First-principles data

compound; space group; functional; remark; result; expt.
MoIn3Al8Sb12; P1; r2SCANh; the magnetic order is undecided; "maximum on-site magnetic moment 2.16 μ_B; magnetization 0.00 T"; -
RuIn15As16; I-43m; r2SCAN+rVV10; the magnetic order is undecided; "maximum on-site magnetic moment 0.39 μ_B; magnetization 0.01 T; absolute DOS spin polarization at EF 58 %; E(lowest non-FM order) − E(FM) 2 meV per magnetic atom"; -
Zr15OsO32; P1; r²SCAN; the magnetic order is undecided; "maximum on-site magnetic moment 0.94 μ_B; magnetization 0.04 T; E(lowest non-FM order) − E(FM) 0.0 meV per magnetic atom"; -
In31VTe16S32; Cm; r2SCAN+rVV10; the magnetic order is undecided; "maximum on-site magnetic moment 1.67 μ_B; magnetization 0.01 T; E(lowest non-FM order) − E(FM) 0.0 meV per magnetic atom"; -
B1 chromium(III) nitride; -; r2SCAN+U; -; "maximum on-site magnetic moment 2.45 μ_B; magnetization 0.00 T; E(lowest non-FM order) − E(FM) -197 meV per magnetic atom"; ordered moment = 2.4 μB (for Cr, in the orthorhombic phase below the Néel point, by neutron diffraction)
La6NbO12; R-3; r²SCAN; -; "maximum on-site magnetic moment 0.15 μ_B; magnetization 0.04 T; E(lowest non-FM order) − E(FM) 11 meV per magnetic atom"; -
Hf2Zn3Al; R-3m; r²SCAN; the magnetic order is undecided; "maximum on-site magnetic moment 0.38 μ_B; magnetization 0.00 T; absolute DOS spin polarization at EF 0.00 %; E(lowest non-FM order) − E(FM) -2 meV per magnetic atom"; -
Pd8Pt7RuF48; R-3; r2SCAN0; the magnetic order is undecided; "maximum on-site magnetic moment 1.52 μ_B; magnetization 0.25 T"; -